Simulation summary

| Formula | Symmetry | Functional | Result | experimental value |
|---|---|---|---|---|
| Ba3Nb2Mo2O12 | P4/mmm | DFT (r2SCAN) | net magnetic moment μ 0.0 μB/atom | - |
| trigonal Ca4La2CTe5 | P-3m1 | r²SCAN+rVV10 | ρ 5.03 g/cm³; signed distance to the hull of all other phases (positive above) 69 meV per atom; E_coh 4.71 eV atom⁻¹ | - |
| orthorhombic RhO2H | P212121 | DFT (r2SCAN) | net magnetic moment μ 0.0 μB/atom | - |
| K2AuAlAs2 | Ibam | hybrid DFT (HSE06) | theoretical Eg^dir 2.15 eV | - |
| rhombohedral yttrium chromium chloride YCrCl6 | R3 | r²SCAN+rVV10 | atomic volume 26 Å3/atom | - |
| V2O3 | C2/c | r²SCAN+U | highest magnetic moment on any atom 1.46 Bohr magnetons; Js 0.00 T; energy by which FM order is favored over the best competing order -22 meV per magnetic atom | ordered moment 1.2 μB (for V, neutron diffraction) |
| antifluorite Rb2O | Fm-3m | DFT (PBE) | atomic volume 27 Å3/atom | volume 25.52 Å³/atom (diffraction) |
| trigonal lithium barium aluminum fluoride LiBaAlF6 | P-31c | DFT (r2SCAN) | ΔEf -3.9 eV atom⁻¹ | - |
| orthorhombic thallium vanadium oxide TlVO3 | Pnma | DFT (r2SCAN) | net magnetic moment μ 0.0 μB/atom | - |
| tetragonal SbCl4F | I-4 | r²SCAN+D4 | net magnetic moment μ 0.0 μB/atom | - |
| cubic cesium sodium iron bromide Cs2NaFeBr6 | Fm-3m | r²SCAN+rVV10 | ΔEf -1.5 eV atom⁻¹ | - |
| tetragonal Zr-Ga-Al compound ZrGa3Al | P4/mmm | DFT (PBE) | shear modulus 44 GPa; modulus of elasticity in tension 113 GPa | - |